{"formula": "ordered InP₀.₅As₀.₅", "sg": "Pmc2₁, orthorhombic", "xc": "HSE06", "calculated band-gap energy [eV]": 0.90}
{"formula": "ZnZr", "sg": "P3̄m1, trigonal", "case": "in the MgZr lattice", "xc": "TM", "calculated band-gap energy [eV]": 0.00}
{"formula": "ScAgTe₂", "sg": "R3m, rhombohedral", "xc": "HSE06", "calculated band-gap energy [eV]": 1.02}
{"formula": "Cd₂MgSTe₂", "sg": "P3m1, trigonal", "xc": "PBEsol+D3(BJ)", "calculated band-gap energy [eV]": 0.48}
{"formula": "CoPt₂Pd₂", "sg": "I4mm, tetragonal", "xc": "r²SCAN", "calculated band-gap energy [eV]": 0.00}
{"formula": "ordered ZrS₁.₅Se₀.₅", "sg": "P3̄m1, trigonal", "xc": "LDA", "calculated band-gap energy [eV]": 0.46}
{"formula": "BaMn₂Sb₂", "sg": "I4/mmm, tetragonal", "case": "+1% uniaxial strain parallel to [100]", "xc": "LDA", "remark": "not the ground state", "calculated band-gap energy [eV]": 0.00, "observed": "unstrained BaMn2Sb2 (tetragonal ThCr2Si2-type, I4/mmm): band gap = 0.41 eV (four-probe electrical resistivity)"}
{"formula": "CrGe₂", "sg": "P6₂22, hexagonal", "xc": "B3LYP", "calculated band-gap energy [eV]": 1.34}
{"formula": "La₂NbAsO₈", "sg": "I4̄m2, tetragonal", "xc": "HSE06", "calculated band-gap energy [eV]": 6.10}
{"formula": "Cu2CdGeSe3Te", "sg": "Cm", "case": "+1% uniaxial strain along [010]", "xc": "HSE06", "remark": "doubtful: the k-points may have missed a band edge, or a crossing of bands", "calculated band-gap energy [eV]": 0.81}
{"formula": "Ga3P2Sb", "sg": "I-4m2", "case": "+1.6% biaxial strain in the (001) plane", "xc": "HSE06", "calculated band-gap energy [eV]": 1.17, "observed": "Ga3P2Sb (alloy, F-43m): band gap = 1.7 eV (film, spectroscopic ellipsometry)"}
{"formula": "NaC₂Se₂", "sg": "C2/m, monoclinic", "xc": "AM05", "calculated band-gap energy [eV]": 1.02}
{"formula": "Mg2SSe", "sg": "R-3m", "case": "at 5 GPa", "xc": "WC", "calculated band-gap energy [eV]": 2.04}
{"formula": "LiNbO3-type ZnGeO₃", "case": "shear strain of +1.8% between the [11̄00] and [112̄0] directions", "xc": "HSE06", "calculated band-gap energy [eV]": 3.66}
{"formula": "In₂Al₃As₃Bi₂", "sg": "Imm2, orthorhombic", "case": "in the In₂Al₃As₃Sb₂ lattice", "xc": "HSE06", "calculated band-gap energy [eV]": 0.43}
{"formula": "chalcopyrite CuGaSe₂", "case": "+1.6% uniaxial strain parallel to [100]", "xc": "r²SCAN", "calculated band-gap energy [eV]": 0.54, "observed": "unstrained CuGaSe2 (chalcopyrite, I-42d): band gap = 1.7 eV (298 K)"}
{"formula": "Ga₃Al₂P₃Sb₂", "sg": "R3m, rhombohedral", "xc": "MGGAC", "calculated band-gap energy [eV]": 0.72}
{"formula": "InAlAsSb", "sg": "P3m1, trigonal", "xc": "r²SCAN", "calculated band-gap energy [eV]": 0.35}
{"formula": "K₂NbO₃F", "sg": "I4mm, tetragonal", "xc": "PBEsol", "calculated band-gap energy [eV]": 1.70}
{"formula": "Mg₆La₄LiAg", "sg": "Fmm2, orthorhombic", "xc": "HSE06", "calculated band-gap energy [eV]": 0.00}
{"formula": "MgSe2", "sg": "R-3m", "case": "+3.6% biaxial strain in the (0001) plane", "xc": "MN15-L", "calculated band-gap energy [eV]": 1.25}
{"formula": "Sr₄SbPBr₂", "sg": "I4̄m2, tetragonal", "xc": "r²SCAN+SOC", "calculated band-gap energy [eV]": 1.37}
{"formula": "BaSrIrNiO₆", "sg": "F4̄3m, cubic", "xc": "PBEsol", "calculated band-gap energy [eV]": 0.00}
{"formula": "GaAlO3", "sg": "R3m", "case": "at 2 GPa", "xc": "LDA (VWN)", "calculated band-gap energy [eV]": 2.63, "observed": "GaAlO3 (alloy, R-3c): band gap = 6.45 eV (film, XPS energy-loss onset)"}
{"formula": "NaCaLaF6", "sg": "P3", "xc": "HSE06", "calculated band-gap energy [eV]": 9.55}
{"formula": "SrRuTeO₆", "sg": "P312, trigonal", "case": "uniaxially strained by -2.4% along [0001], zero transverse strain", "xc": "LDA", "calculated band-gap energy [eV]": 0.00}
{"formula": "SnCdZnO₃", "sg": "P3̄m1, trigonal", "xc": "HSE06", "calculated band-gap energy [eV]": 0.47}
{"formula": "La6LuScO2", "sg": "Fm-3m", "case": "+0.5% biaxial strain in the (001) plane", "xc": "HSE06", "calculated band-gap energy [eV]": 0.00}
{"formula": "ordered Ga₀.₅Al₀.₅N", "sg": "P4/nmm, tetragonal", "xc": "PBEsol", "calculated band-gap energy [eV]": 1.95}
{"formula": "MgZn₃Se₂Te₂", "sg": "Cm, monoclinic", "xc": "LDA", "calculated band-gap energy [eV]": 1.01}
{"formula": "MgAu₂AgAl₂", "sg": "P3̄m1, trigonal", "xc": "HSE06", "calculated band-gap energy [eV]": 0.00}
{"formula": "ordered GaP₀.₂As₀.₈", "sg": "I4̄m2, tetragonal", "xc": "DD-RSH-CAM", "calculated band-gap energy [eV]": 1.58, "observed": "GaP0.2As0.8 (alloy, F-43m): band gap = 1.67 eV (polycrystal, 1e+17 carriers per cm³, 300 K, direct, electroreflectance)"}